First-principles data

## KCs3S2 (space group P-4m2, #115)
GGA-PBEsol results
static dielectric constant: 7.5

## Sn2SeS3 (space group R-3m)
GGA-PBEsol results
remark: doubtful
static dielectric constant: 14.7

## ZnPtF6 (space group R-3, #148)
GGA-PBEsol results
static dielectric constant: 5.8

## TlLi2NO4 (space group I-42m, #121)
r²SCAN results
static dielectric constant: 15.5

## Lu3AcO4Se2 (space group Cm, #8)
r²SCAN results
static dielectric constant: 15.0

## OsCs2O2F4 (space group C2/m, #12), -1.2% [001] uniaxial strain
GGA-PBEsol results
remark: doubtful
static dielectric constant: 8.5

## SnLi2GeSe3S (space group Cm, #8), biaxial ε∥ = +0.8%, (100) plane
r²SCAN results
static dielectric constant: 26.9

## GaHg2NaS4 (space group I-42m, #121)
GGA-PBEsol results
remark: doubtful
static dielectric constant: 14.4

## CuAuRb2Se2 (space group C2/m, #12), +2% [001] uniaxial strain, lateral dimensions fixed
r²SCAN results
static dielectric constant: 7.5

## Ruddlesden–Popper Ti2Sr3O7 (space group I4/mmm, #139)
r2SCAN+D3(BJ) results
static dielectric constant: 95.0
measured: static permittivity = 57.9 (ceramic, at 2.5 GHz)

## AgF2H (space group P63/mmc, #194)
r²SCAN results
static dielectric constant: 10.8

## Sr2TlInCl6 (space group R3)
r²SCAN results
static dielectric constant: 13.7

## ZrLa2CaO6 (space group R3, #146)
r²SCAN results
static dielectric constant: 21.0

## SnNb2O6 (space group C2/c), -2.4% uniaxial strain along [100]
GGA-PBEsol results
static dielectric constant: 65.4

## Zn2Mg2Se3S (space group Pc, #7)
GGA-PBEsol results
static dielectric constant: 8.4

## K2NiF4-type C2S
r2SCAN+D4 results
static dielectric constant: 14.5

## BeSe2 (space group Pa-3)
r2SCAN+D3(BJ)-ATM results
remark: doubtful
static dielectric constant: 26.1

## zinc aluminate spinel, -0.75% [111] uniaxial strain
r2SCAN+D3(BJ) results
static dielectric constant: 8.4
measured: unstrained ZnAl2O4 (Fd-3m): static permittivity = 8.5 (microwave dielectric measurement)

## AuNaRbAs (space group Ama2, #40)
r2SCAN+D4 results
static dielectric constant: 18.2

## GaGeO3 (space group P-31m), -2.4% uniaxial strain along [11-20]
GGA-PBEsol results
static dielectric constant: 10.0

## Na2SiSeO6 (space group R3, #146), at the lattice parameters of Na2SiTeO6
r²SCAN results
static dielectric constant: 9.2

## strontium indate (SrIn2O4) (space group Cmcm, #63)
GGA-PBEsol results
static dielectric constant: 18.0
measured: SrIn2O4 (Pnma): static permittivity = 12.3 (polycrystal, 96.5% dense, microwave dielectric measurement)

## PbSiO3 (space group Pm-3m), -4.5% biaxial strain in the (001) plane, other dimensions held
GGA-PBEsol results
static dielectric constant: 42.4

## PdSr2O4 (space group Cmmm, #65)
r²SCAN results
remark: doubtful
static dielectric constant: 11.6

## magnesia (MgO) (space group P42/mnm, #136)
r2SCAN+D3(BJ) results
static dielectric constant: 5.4
measured: MgO (phase not stated): static permittivity = 9.65 (298 K, 10^2 to 10^8 Hz)

## 3C-SiC (space group F-43m), +0.75% shear strain between [110] and [001]
GGA-PBEsol results
static dielectric constant: 10.4
measured: unstrained SiC (3C, F-43m): static permittivity = 9.7 (298 K)

## thortveitite-type scandium disilicate, biaxial ε∥ = +3%, (100) plane
r²SCAN results
static dielectric constant: 10.4

## HgLi2Br2I2 (space group P1, #1)
GGA-PBEsol results
static dielectric constant: 7.3

## La4Ti3O12 (space group R-3), +2.25% biaxial strain in the (0001) plane, other dimensions held
GGA-PBEsol results
static dielectric constant: 156.1

## Al4NAs2Sb (space group I-42m, #121), under an applied pressure of 0.5 GPa
GGA-PBEsol results
remark: doubtful
static dielectric constant: 14.6

## Sr2AuO2Br (space group R-3m), on the lattice of Ba2AuO2Br
r²SCAN results
static dielectric constant: 12.5

## KCsSb2O4 (space group C2, #5)
GGA-PBEsol results
remark: doubtful: it relaxed to a cell whose proportions differ from the given one's by over 8%
static dielectric constant: 9.4